Computed values

At the DFT (PBEsol) level, monoclinic RbTlCuAuI<sub>4</sub> in C2, #5 (remark: without LO-TO splitting) shows a top zone-centre optical mode of 249 1/cm. At the MACE-MPA-0 (machine-learned potential) level, Sc2Co2MnRuGe4 in C222 (remark: not the ground state; without LO-TO splitting) shows a top zone-centre optical mode of 297 1/cm. According to DFT (r2SCAN), tetragonal KAgC<sub>2</sub> in P4/mmm, #123 ((110) plane strained biaxially by -1.5%) (remark: without LO-TO splitting) has a top zone-centre optical mode of 2057 1/cm. As measured, unstrained KAgC2 (P4/mmm) has a highest zone-centre phonon of 1963 cm⁻¹ (Raman). According to DFT (r2SCAN), tetragonal Cs<sub>2</sub>KMoBrF<sub>5</sub> in I4mm, #107 ((001) plane strained biaxially by -3%) (remark: without LO-TO splitting) has a top zone-centre optical mode of 486 1/cm. At the DFT (PBEsol) level, orthorhombic B<sub>5</sub>N<sub>3</sub>PAs in Imm2, #44 (remark: without LO-TO splitting) shows a top zone-centre optical mode of 1021 1/cm. At the DFT (PBEsol) level, Ga4NP2As in I-42m (+3.6% shear strain between [110] and [001]) (remark: without LO-TO splitting) shows a top zone-centre optical mode of 544 1/cm. At the SevenNet-0 (machine-learned potential) level, orthorhombic As<sub>2</sub>ZrO<sub>5</sub> in Cmc2<sub>1</sub>, #36 (remark: without LO-TO splitting) shows a top zone-centre optical mode of 726 1/cm. At the DFT (r2SCAN) level, orthorhombic BaYCuSe<sub>3</sub> in Cmcm, #63 ((001) plane strained biaxially by -2%) (remark: without LO-TO splitting) shows a top zone-centre optical mode of 210 1/cm. According to PET-OMAD-S (machine-learned potential), tetragonal Cu<sub>2</sub>InGaS<sub>4</sub> in I-4, #82 (+1.5% [110] uniaxial strain, lateral dimensions fixed) (remark: without LO-TO splitting) has a top zone-centre optical mode of 326 1/cm. According to DFT (r2SCAN), monoclinic Ti<sub>2</sub>Ag<sub>3</sub> in C2/m, #12 (remark: without LO-TO splitting) has a top zone-centre optical mode of 225 1/cm. According to DFT (PBEsol), K2Na2SnO4 in C2/m (on the lattice of K2Na2PbO4) (remark: without LO-TO splitting) has a top zone-centre optical mode of 480 1/cm. At the DFT (r2SCAN) level, ScZr2MgN in P4/mmm (+0.8% biaxial strain in the (001) plane) (remark: without LO-TO splitting) shows a top zone-centre optical mode of 522 1/cm. According to PET-MAD-S 1.6 (machine-learned potential), orthorhombic Al<sub>3</sub>Ni<sub>2</sub> in Immm, #71 ((100) plane strained biaxially by -1%) (remark: without LO-TO splitting) has a top zone-centre optical mode of 383 1/cm. According to DFT (PBEsol), tetragonal NbAs in I4<sub>1</sub>md, #109 ([100], [001] shear strain component = +3.6%) (remark: without LO-TO splitting) has a top zone-centre optical mode of 279 1/cm. In experiments on unstrained NbAs (body-centred tetragonal, non-centrosymmetric (C4v), I41md), the highest zone-centre phonon is 275 cm⁻¹ (single crystal, 300 K, Raman spectroscopy). At the DFT (r2SCAN) level, tetragonal Ca<sub>2</sub>CuO<sub>2</sub>F<sub>2</sub> in I4/mmm, #139 (remark: without LO-TO splitting) shows a top zone-centre optical mode of 692 1/cm. According to DFT (LDA), tetragonal Sc<sub>2</sub>AsSe in P4/mmm, #123 (remark: without LO-TO splitting) has a top zone-centre optical mode of 269 1/cm. At the DFT (r2SCAN) level, tetragonal Ag<sub>2</sub>ScInS<sub>4</sub> in I-4, #82 ([001], [100] shear strain component = +1.2%) (remark: without LO-TO splitting) shows a top zone-centre optical mode of 349 1/cm. According to MACE-MPA-0 (machine-learned potential), trigonal KSrBiI<sub>6</sub> in P312, #149 (remark: without LO-TO splitting) has a top zone-centre optical mode of 133 1/cm. According to PET-MAD-S 1.6 (machine-learned potential), ThCr2Si2-type LaNi<sub>2</sub>As<sub>2</sub> (remark: without LO-TO splitting) has a top zone-centre optical mode of 234 1/cm. According to DFT (PBEsol), rhombohedral SrZrO<sub>3</sub> in R-3c, #167 (remark: without LO-TO splitting) has a top zone-centre optical mode of 791 1/cm. At the hybrid DFT (HSE06) level, HfVPd2Si4 in P4/mmm (remark: without LO-TO splitting) shows a top zone-centre optical mode of 351 1/cm. According to MACE-MPA-0 (machine-learned potential), rhombohedral BaIr<sub>2</sub>Ni in R-3m, #166 (remark: without LO-TO splitting) has a top zone-centre optical mode of 190 1/cm. At the DFT (PBEsol) level, trigonal ordered Mg<sub>0.25</sub>Cd<sub>0.75</sub>S in P3m1, #156 ([0001] axis strained uniaxially by +1.5%) (remark: without LO-TO splitting) shows a top zone-centre optical mode of 352 1/cm. According to SevenNet-l3i5 (machine-learned potential), InGa3SbAs3 in Amm2 (remark: without LO-TO splitting) has a top zone-centre optical mode of 214 1/cm.